Computed values

Q: What does MS2 give for FeB (space group Pnma, No. 62)?
A: The D(E) averaged from about 0.2 eV below to about 0.2 eV above EF is 0.584 states/eV per atom, the spin polarization near EF is -53.12 % and the maximum site-projected spin moment is 1.291 Bohr magnetons.
In experiments on FeB (Pnma), the ordered moment is 1.1 μB (for Fe, 4 K, magnetisation).

Q: What does DFT (LDA) give for the (010) face of ordered NbAs0.5P0.5 (space group Imm2, No. 44) (15.3 Å thick)?
A: The D(E) averaged from about 0.2 eV below to about 0.2 eV above EF is 0.450 states/eV per atom.

Q: What does r2SCAN+SOC give for a (010)-cut slab of LaPt2GeSi (film thickness ca. 11 Å, Miller indices {100} in the underlying tetragonal lattice, Lu substitution at the outermost La positions)?
A: The D(E) averaged from about 0.2 eV below to about 0.2 eV above EF is 0.443 states/eV per atom.

Q: What does LDA (VWN) give for a sheet of Al2PbGeI2 (space group P3m1) (2 layers)?
A: The D(E) averaged from about 0.2 eV below to about 0.2 eV above EF is 0.345 states/eV per atom.

Task: estimate the rev-vdW-DF2 result for a 2D slab of CdI2-type VTe2 (thickness 1 layer).
Answer: D(E) averaged from about 0.2 eV below to about 0.2 eV above EF 0.644 states/eV per atom, spin polarization near EF -18.70 % and maximum site-projected spin moment 0.734 Bohr magnetons

Task: estimate the DFT-PBEsol result for the (110) face of CuIn4 (space group Ccce, No. 68) (11.0 Å thick).
Answer: D(E) averaged from about 0.2 eV below to about 0.2 eV above EF 0.387 states/eV per atom

Task: estimate the DFT (r2SCAN) result for Hf2CN (space group C2/m, No. 12).
Answer: D(E) averaged from about 0.2 eV below to about 0.2 eV above EF 0.217 states/eV per atom

Q: What does DFT (LDA) give for Ru2Pt (space group Immm, No. 71)?
A: The D(E) averaged from about 0.2 eV below to about 0.2 eV above EF is 0.847 states/eV per atom and the mean Fermi speed is 4.673 10⁵ m/s.

Q: What does PBE+D3(BJ) give for Mg2Sb3 (space group P-3m1, No. 164)?
A: The D(E) averaged from about 0.2 eV below to about 0.2 eV above EF is 0.338 states/eV per atom.

Q: What does DFT-PBEsol give for NiAl3 (space group R-3m, No. 166)?
A: The D(E) averaged from about 0.2 eV below to about 0.2 eV above EF is 0.281 states/eV per atom and the mean Fermi speed is 7.134 10⁵ m/s.

Task: estimate the DFT (LDA) result for a 2D slab of NbSe2 (space group P6_3/mmc, No. 194) (2 ML).
Answer: D(E) averaged from about 0.2 eV below to about 0.2 eV above EF 0.865 states/eV per atom

Task: estimate the DFT-PBE result for the (100) surface of TiPtSi2 (space group Pmn21) (7.1 Å film).
Answer: D(E) averaged from about 0.2 eV below to about 0.2 eV above EF 0.692 states/eV per atom

Q: What does DFT-PBEsol give for the (100) surface of Ta2WMo2 (space group C2/m) (19.6 Å film)?
A: The D(E) averaged from about 0.2 eV below to about 0.2 eV above EF is 0.657 states/eV per atom.

Task: estimate the DFT (LDA) result for the (10-11) face of PtCu (space group R-3m, No. 166) (4.6 Å thick).
Answer: D(E) averaged from about 0.2 eV below to about 0.2 eV above EF 0.794 states/eV per atom

Task: estimate the DFT (LDA) result for SnCdTe2 (space group R-3m, No. 166).
Answer: D(E) averaged from about 0.2 eV below to about 0.2 eV above EF 0.289 states/eV per atom and mean Fermi speed 7.014 10⁵ m/s

Task: estimate the DFT-PBEsol result for the (010) surface of Ge5C3 (space group Cm) (8.4 Å film).
Answer: D(E) averaged from about 0.2 eV below to about 0.2 eV above EF 0.179 states/eV per atom

Task: estimate the AM05 result for the (110) surface of L10 FeNi (space group P4/mmm) (7.0 Å film).
Answer: D(E) averaged from about 0.2 eV below to about 0.2 eV above EF 1.059 states/eV per atom, spin polarization near EF -66.05 % and maximum site-projected spin moment 2.911 Bohr magnetons

Q: What does DFT (LDA) give for MnSe (space group Fm-3m, No. 225) (remark: doubtful)?
A: The D(E) averaged from about 0.2 eV below to about 0.2 eV above EF is 0.755 states/eV per atom.

Q: What does DFT (r2SCAN) give for the (10-11) face of AlB2 (space group P6/mmm, No. 191) (12.2 Å thick)?
A: The D(E) averaged from about 0.2 eV below to about 0.2 eV above EF is 0.095 states/eV per atom.

Q: What does DFT (LDA) give for a (100)-cut slab of TiO2 (thickness ≈ 14 Å, Se substituted for the outermost O)?
A: The D(E) averaged from about 0.2 eV below to about 0.2 eV above EF is 0.303 states/eV per atom.

Q: What does DFT-PBE give for the (100) face of PtPdSi2 (space group Pmn2_1, No. 31) (3.6 Å thick)?
A: The D(E) averaged from about 0.2 eV below to about 0.2 eV above EF is 0.652 states/eV per atom.

Task: estimate the DFT-PBE result for the (001) face of bct Sn (space group I4/mmm, No. 139) (10.5 Å thick) (remark: doubtful).
Answer: D(E) averaged from about 0.2 eV below to about 0.2 eV above EF 0.589 states/eV per atom

Task: estimate the DFT-PBEsol result for Ta2AsP (space group Imm2).
Answer: D(E) averaged from about 0.2 eV below to about 0.2 eV above EF 0.135 states/eV per atom, isotropic shear modulus μ (Hill approximation) 113.5 GPa and Hill Young's modulus EH 287.4 GPa

Task: estimate the DFT (LDA) result for a (11-20)-cut slab of ZrWC2 (approximately 9 Å thick, indexed in the ordered unit cell, with Nb on the outermost W sites).
Answer: D(E) averaged from about 0.2 eV below to about 0.2 eV above EF 0.515 states/eV per atom

Task: estimate the DFT (LDA) result for the (11-20) face of MnFeNi (space group P3m1, No. 156) (6.1 Å thick) (remark: doubtful).
Answer: D(E) averaged from about 0.2 eV below to about 0.2 eV above EF 1.619 states/eV per atom

Q: What does RPBE give for the (100) face of ordered Ta0.5Nb0.5As0.5P0.5 (space group Imm2, No. 44) (10.1 Å thick)?
A: The D(E) averaged from about 0.2 eV below to about 0.2 eV above EF is 0.559 states/eV per atom.

Q: What does DFT (r2SCAN) give for the (110) face of ScHfCu2 (space group P4/mmm, No. 123) (9.0 Å thick)?
A: The D(E) averaged from about 0.2 eV below to about 0.2 eV above EF is 0.753 states/eV per atom.

Q: What does DFT-PBEsol give for the (110) face of gamma-CuTi-type TiAg (8.1 Å thick)?
A: The D(E) averaged from about 0.2 eV below to about 0.2 eV above EF is 1.156 states/eV per atom.

Q: What does DFT (r2SCAN) give for the (001) surface of V2NbTa2C5 (space group Immm) (23.0 Å film)?
A: The D(E) averaged from about 0.2 eV below to about 0.2 eV above EF is 0.504 states/eV per atom.

Task: estimate the DFT-PBE result for the (100) face of NbWSi4 (space group C2/m, No. 12) (8.0 Å thick).
Answer: D(E) averaged from about 0.2 eV below to about 0.2 eV above EF 0.620 states/eV per atom

Q: What does DFT (r2SCAN) give for the (001) face of PtCu2Al2 (space group C2/m, No. 12) (4.5 Å thick) (remark: doubtful)?
A: The D(E) averaged from about 0.2 eV below to about 0.2 eV above EF is 0.431 states/eV per atom.

Q: What does rev-vdW-DF2 give for a 2D slab of HfVSe4 (space group C2/m, No. 12) (thickness 1 layer)?
A: The D(E) averaged from about 0.2 eV below to about 0.2 eV above EF is 0.458 states/eV per atom, the spin polarization near EF is 78.48 % and the maximum site-projected spin moment is 1.199 Bohr magnetons.